LiBeH3 in P21 / r²SCAN / density: 0.74 g/cm3 / energy above the lowest-energy combination of other phases: 23 meV atom⁻¹ / energy of cohesion: 2.73 eV per atom
hexagonal Be1 Rb1 Sb1 in P6_3/mmc / HSE / calculated VBM–CBM gap: 1.2 eV
MgRu2Sb in Fm-3m / r²SCAN / density: 9.47 g/cm3 / energy of cohesion: 4.45 eV per atom / density of states at the Fermi level: 0.345 per eV per atom
monoclinic Mg2 Ni3 O8 in C2/m, spin polarization neglected / r²SCAN / volume per atom: 10 Å³ per atom
K2AgAsSe4 in I-42m / an optimally tuned hybrid (PBE-based, with a spin-orbit correction) / calculated band gap indirectness (E_dir − E_g) from the optimally tuned hybrid: 0.02 eV
tetragonal Cl1 Cs4 I3 in P4/mmm / r2SCAN+rVV10 / E_f: -1.9 eV per atom
cubic Al1 Nb1 Tc2 in Fm-3m / r²SCAN / E_f: -0.4 eV per atom
orthorhombic Co1 Os4 Re2 Ru1 in Amm2 / r²SCAN / density: 19.70 g/cm3 / energy above the lowest-energy combination of other phases: 41 meV atom⁻¹ / energy of cohesion: 7.36 eV per atom / density of states at the Fermi level: 0.43 per eV per atom
tetragonal Al3 As1 Cu2 Se4 in I-4m2 / GGA-PBEsol / net spin moment: 0.0 μ_B/atom
trigonal Co1 Fe3 K1 O7 in P3 / PBE+U / volume per atom: 13 Å³ per atom
orthorhombic aluminum arsenate (AlAsO4) in Cmcm / r²SCAN / net spin moment: 0.0 μ_B/atom
trigonal Ba1 Bi2 Mg2 in P-3m1 / the RPA on the volume (on PBEsol's orbitals) / V_0 (RPA): 33.29 Å³ per atom [experimental value: volume 33.63 Å³/atom (diffraction)]
orthorhombic B2 Ba1 C4 in Ama2 / r²SCAN / net spin moment: 0.0 μ_B/atom
rhombohedral Al1 Mg2 Ni3 O8 in R3m / r²SCAN / maximum local magnetic moment: 0.83 Bohr magnetons / magnetization: 0.26 T / energy by which FM order is favored over the best competing order: 4.5 meV per magnetic atom
cubic sodium hexafluoroantimonate (NaSbF6) in Fm-3m / GGA-PBE / density: 2.79 g/cm3 / energy above the lowest-energy combination of other phases: -190 meV atom⁻¹ / energy of cohesion: 3.84 eV per atom
hexagonal Be1 C1 Ti1 in P6_3/mmc / r²SCAN / density: 4.42 g/cm3 / energy above the lowest-energy combination of other phases: 57 meV atom⁻¹ / energy of cohesion: 5.99 eV per atom / density of states at the Fermi level: 0.15 per eV per atom
hexagonal Ir1 S6 Ta3 in P6_322 / r²SCAN / net spin moment: 0.0 μ_B/atom
cubic Ni1 S1 Sn1 in P2_13 / GGA-PBE / volume per atom: 17 Å³ per atom
orthorhombic Cu1 La2 S5 Sb1 in Ima2 / r2SCAN+rVV10 / volume per atom: 24 Å³ per atom
monoclinic B1 C2 Li1 in C2/m / r²SCAN / calculated VBM–CBM gap: 0.0 eV
C14 FeBe2 / r²SCAN / G-modulus: 156.8 GPa / E: 351 GPa
hexagonal C2 Co1 N4 Ni1 in P-6m2 / r2SCAN+rVV10 / net spin moment: 0.0 μ_B/atom
tetragonal Mg1 Ni1 O2 in P4/mmm / GGA-PBE / E_f: -1.7 eV per atom
monoclinic Ca1 O6 Pb2 Te1 in P2_1/c / r²SCAN / E_f: -1.7 eV per atom
monoclinic Cl3 Cr1 Li1 in Cc / r2SCAN+rVV10 / E_f: -1.7 eV per atom
Ce3Ga2B12 in Cmmm / r²SCAN (remark: the magnetic order is undecided) / net spin moment: 0.1 μ_B/atom
CaIrO4 in P2/c, transition: Néel / r2SCAN fit to orders, mean field / Néel temperature in the mean-field approximation from a fit to the energies of magnetic configurations: 852 K
rhombohedral As4 Ba1 Gd1 Th2 in R-3m / r2SCAN+rVV10 / bulk modulus B_0: 77 GPa
monoclinic Li1 O6 Ti2 V2 in C2, element: Li / r²SCAN / average Li binding energy at interstitial sites: 1.13 eV per atom / average Li insertion potential vs. Li metal: 1.13 V / relative volume change on filling with lithium: 1.9 % / energy above the convex hull of competing phases when fully loaded with lithium: 24 meV atom⁻¹ / maximum lattice strain upon complete lithium intercalation: 2.3 %
Be4CoS5 in I-4 / r²SCAN / density: 2.79 g/cm3 / energy above the lowest-energy combination of other phases: 28 meV atom⁻¹ / energy of cohesion: 4.52 eV per atom
tetragonal Cu2 S4 Ta1 in I-42m / r2SCAN+rVV10 (remark: the magnetic order is undecided) / maximum local magnetic moment: 0.15 Bohr magnetons / magnetization: 0.00 T / absolute spin polarisation at the Fermi level: 0.0 % / energy by which FM order is favored over the best competing order: -4 meV per magnetic atom
Zr2Nb3Si4 in P21/c / r²SCAN / net spin moment: 0.0 μ_B/atom